Computed values

Calculations on ZnAl₂Te₄ (zinc aluminum telluride) (P-42m) with PBEsol yield a calculated smallest direct gap of 1.485 eV.
With DD-r2SCANH, we obtain for PbZn₄Te₂Se₃ (Cm) a calculated smallest direct gap of 2.546 eV.
With HSE06, we obtain for Cu₃TaS₂Te₂ (Cmm2) (ε_[010] = -1.5%, uniaxial) a calculated smallest direct gap of 2.384 eV.
Calculations on Sr₂OS (R-3m) with HSE06 yield a calculated smallest direct gap of 3.979 eV.
With r2SCAN, we obtain for WO3 (P21/c) (+1.2% shear strain between [001] and [010]) (remark: doubtful: two programs disagree under PBEsol) a calculated smallest direct gap of 2.216 eV. Measurements on unstrained WO3 (monoclinic, P21/c) find a band gap of 2.8 eV.
Calculations on ordered Hg₀.₂₅Zn₀.₇₅S₀.₂₅Te₀.₇₅ (R3m) (with the lattice vectors of HgCd₃STe₃) with HSE06 yield a calculated smallest direct gap of 0.320 eV.
Calculations on HRhSe2 (Pmn21) (on the lattice of HRhS2) with HSE06+D3(BJ) yield a calculated smallest direct gap of 0.752 eV.
With DD-RSH-CAM, we obtain for K2NaH2F (Cm) (+2.4% biaxial strain in the (001) plane, other dimensions held) a calculated smallest direct gap of 6.654 eV.
Calculations on Ti₂PtS₄Se₂ (P3m1) (with the lattice vectors of Hf₂PtS₄Se₂) with rSCAN yield a calculated smallest direct gap of 0.241 eV.
Calculations on BeCdSe2 (Pmc21) with r2SCAN0 yield a calculated smallest direct gap of 3.484 eV.
Calculations on Sr₂CaS₃ (P-3m1) with PBEsol yield a calculated smallest direct gap of 2.808 eV.
Calculations on SiP (silicon phosphide) (R3m) with rev-vdW-DF2 yield a calculated smallest direct gap of 1.975 eV. Experiment gives SiP (Cmc21) a band gap of 1.71 eV.
Calculations on LiMg2NTe (P4/mmm) with HSE12 yield a calculated smallest direct gap of 2.260 eV.
Calculations on BeHgZn2S4 (R3m) (-0.75% uniaxial strain along [1-100]) with r2SCAN+D3(BJ)+SOC yield a calculated smallest direct gap of 1.393 eV.
Calculations on 33R-silicon carbide (under biaxial strain of +1% in the (11-20) plane, other dimensions fixed) with HSE06 yield a calculated smallest direct gap of 4.085 eV. In the lab, unstrained SiC (cubic, F-43m) shows a smallest direct gap of 6.0 eV (300 K).
With r2SCAN0, we obtain for SnZnTe₂ (R3m) a calculated smallest direct gap of 1.212 eV.